r2SCAN+D3(BJ) run on Zr2N2BrI (Pmm2) finished: cell volume per atom = 22.9 Å^3/atom
DD-PBE0 run on delafossite ScCuO2 (R-3m) finished: theoretical smallest direct gap = 3.684 eV; vs lab value: optical gap = 3.88 eV (3-layer polytype, powder, UV-vis absorption spectra)
GGA-PBEsol run on GaAlBi2 (Aem2) finished: optical reflectivity at a wavelength of 589 nm = 40.26 %, refractive index at a wavelength of 589 nm = 3.527, k at 589 nm = 1.767, refractive index at a wavelength of 193 nm = 0.674, k at 193 nm = 1.996
PET-OMat-S (machine-learned potential) run on PtCo5Al6 (Cmmm) finished: cell volume per atom = 12.2 Å^3/atom
SevenNet-l3i5 (machine-learned potential) run on YCuF6 (R-3) (remark: without LO-TO splitting) finished: maximum zone-center phonon frequency (no LO-TO splitting) = 588 1/cm
vdW-DF-cx run on MnIr4Ge6 (I-42m), at the lattice parameters of MnCo4Ge6 finished: average DOS within approximately ±0.4 eV of the Fermi level = 0.258 states/eV per atom, electron spin polarization in an energy window around E_F = -30.32 %, maximum site-projected spin moment = 3.804 Bohr magnetons
rev-vdW-DF2 run on HfTiSnS6 (R-3), R-3 chemical order, 100% hetero-pairs finished: theoretical energy band gap = 0.25 eV
r²SCAN run on Zr3O (R-3c), under uniaxial strain of +2.25% in the [11-20] direction finished: average DOS within approximately ±0.2 eV of the Fermi level = 0.400 states/eV per atom, total energy per atom referenced to zero strain = 4.100 meV atom⁻¹, σ_uniaxial (tensile > 0) = 3.250 GPa
r²SCAN run on SrTiNiAs2 (I-4m2) finished: B_0 = 71 GPa
PET-OMat-S (machine-learned potential) run on Sc2Co3Al (P6_3/mmc) finished: G_Hill = 45.28 GPa, VRH-averaged elastic modulus E = 121.4 GPa, elastic stiffness coefficient c11 = 212.5 GPa, elastic stiffness coefficient c12 = 91.16 GPa, elastic stiffness coefficient c13 = 84.55 GPa, elastic stiffness coefficient c33 = 198.0 GPa
GGA-PBEsol run on Mg2La2Sb2P (I4/mmm) finished: average DOS within approximately ±0.2 eV of the Fermi level = 0.360 states/eV per atom, G_Hill = 35.55 GPa, VRH-averaged elastic modulus E = 88.36 GPa, elastic stiffness coefficient c11 = 122.4 GPa, elastic stiffness coefficient c12 = 35.45 GPa, elastic stiffness coefficient c13 = 20.12 GPa
GGA-PBEsol run on La2Au6Al (P-3m1) finished: formation energy = -0.67 eV/atom